an optimally tuned hybrid (PBE-based, with a spin-orbit correction) predicts that digallium tritelluride (Cc) has a calculated difference between the minimum direct gap and the fundamental gap with the optimally tuned hybrid functional of 0.21 eV.
Boltzmann equation in r²SCAN gives AgHg2AlS4 (I-4) a Wigner coherence term as a fraction of the total lattice thermal conductivity at 300 K (r2SCAN, Boltzmann transport) of 31.72 %, a ratio of κL in the most conductive direction to that in the least conductive at 300 K (Boltzmann transport, r²SCAN) of 1.17, a lowest directional κL at 300 K (r2SCAN, phonon BTE) of 0.41 W/m·K, a mean relative phonon linewidth at 300 K (BTE, r2SCAN) of 7.00 % and an average lattice thermal conductivity at 300 K from the Boltzmann transport equation with r2SCAN of 0.45 W/m·K.
G0W0 from r²SCAN predicts that BaPtSi (P213) has a G0W0 electron lifetime at 2 eV of 6.1 fs, an electron IMFP at 2 eV (G0W0) of 2.1 nm, an electron IMFP at 5 eV (G0W0) of 0.7 nm, a τh at 2 eV (G₀W₀) of 4.8 fs and a hot-hole inelastic mean free path λh at 2 eV from one-shot GW of 1.5 nm.
DFT-r2SCAN predicts that YRh3P (I4mm) has a theoretical density of 8.71 g/cm^3, an energy relative to competing phases of 15 meV atom⁻¹, an energy of cohesion of 5.74 eV/atom and a N(EF) of 0.42 per eV per atom.
r²SCAN+rVV10 predicts that the (001) surface of CsHg3Bi (Cmcm) has a work function φ of 3.66 eV.
r²SCAN+rVV10 predicts that CsAgZrTe3 (P21/m) has a calculated VBM–CBM gap of 0.36 eV.
DFT-HSE06 gives Ba2CuO3 (Immm) a calculated VBM–CBM gap of 2.50 eV.
r²SCAN+rVV10 gives Ni2Sb3Te (Pm) a formation enthalpy of -0.22 eV/atom.
Meep, on r²SCAN gives ScPb (P4/mmm) a wire-grid extinction ratio (ER) at λ = 365 nm of 29.1 dB and a transmittance of the wire-grid polariser at a wavelength of 365 nm of 66 %.
DFT-r2SCAN predicts that the (110) surface of Co2RuAl (Fm-3m) has a work function φ of 4.82 eV.
revTPSS gives Pd4Ag3 (R-3m) a formation enthalpy of -0.05 eV/atom.
DFT-r2SCAN gives scandium sesquiselenide (Fddd) an electronic dielectric permittivity εel (r2SCAN meta-GGA) of 8.53.
In the lab, Cd2P2O7 (P-1) shows a volume of 12.12 Å³/atom (292 K, diffraction). DFT-HSE06 predicts that cadmium diphosphate (P-1) has a mean atomic volume of 12.6 Å^3/atom.
DFT-r2SCAN gives YInO3 (Pnma) a net spin moment of 0.00 μB per atom.
DFT-r2SCAN gives a (100)-oriented surface of BaSn2P2 (P42mc) a VBM depth below vacuum of 2.90 eV.
HSE06+D3 predicts that AgScS2 (R3m) has a high-frequency dielectric constant ε∞ of 6.82, a min. optical phonon freq. (Γ point) of 47 1/cm and a frequency of the highest optical mode at the Γ point (LO–TO splitting included) of 429 1/cm.